FeV2N3 (space group P-6m2)
functional: DFT (PBEsol)
energy of formation: -0.89 eV/atom

LaYCrO6 (space group P4/nmm)
functional: r2SCAN meta-GGA
density: 4.29 g/cm³
energy above competing phases: 212 meV/atom
cohesive energy: 5.99 eV/atom

ScMg3TiSb4 (space group R3m)
functional: r²SCAN+rVV10
density: 4.84 g/cm³
energy above competing phases: 136 meV/atom
cohesive energy: 3.38 eV/atom
states at Fermi level: 0.20 per eV per atom

Li8PtS6 (space group R-3)
functional: r2SCAN meta-GGA
volume: 15.6 Å³/atom

Ni2VO4 (space group Cmmm)
functional: r²SCAN+U
computed band gap: 1.21 eV

beta-LiAsSe2
functional: r2SCAN meta-GGA
computed least direct gap: 1.04 eV
experimental value: band gap = 1.06 eV (powder)

MgNiMnO4 (space group Pmma)
functional: r²SCAN+U
bulk modulus: 144 GPa

Mn2RhIr (space group Cmmm)
functional: r2SCAN meta-GGA
energy of formation: -0.44 eV/atom

PtAu2CrO6 (space group P4_1)
functional: r²SCAN+U
volume: 13.4 Å³/atom

YZrIrO6 (space group Cc)
functional: r2SCAN meta-GGA
volume: 12.0 Å³/atom

Zr2CrAg (space group P4/nmm)
functional: r2SCAN meta-GGA
density: 7.41 g/cm³
energy above competing phases: 34 meV/atom
cohesive energy: 4.47 eV/atom
states at Fermi level: 0.64 per eV per atom

BaMoAgP3 (space group P-1)
functional: r2SCAN meta-GGA
energy of formation: -0.64 eV/atom

BiZn2RhO5 (space group Pmc21)
functional: r²SCAN+rVV10
energy of formation: -1.35 eV/atom

Mn3Os3Ga2 (space group P-4m2)
functional: r2SCAN meta-GGA
density: 13.38 g/cm³
cohesive energy: 5.07 eV/atom
states at Fermi level: 0.51 per eV per atom

Sr2P (space group I4/mmm)
functional: r2SCAN meta-GGA
density: 3.68 g/cm³
cohesive energy: 3.28 eV/atom
states at Fermi level: 0.252 per eV per atom

Na2HfGeO5 (space group P2_1/c), no spin
functional: r2SCAN meta-GGA
energy of formation: -2.57 eV/atom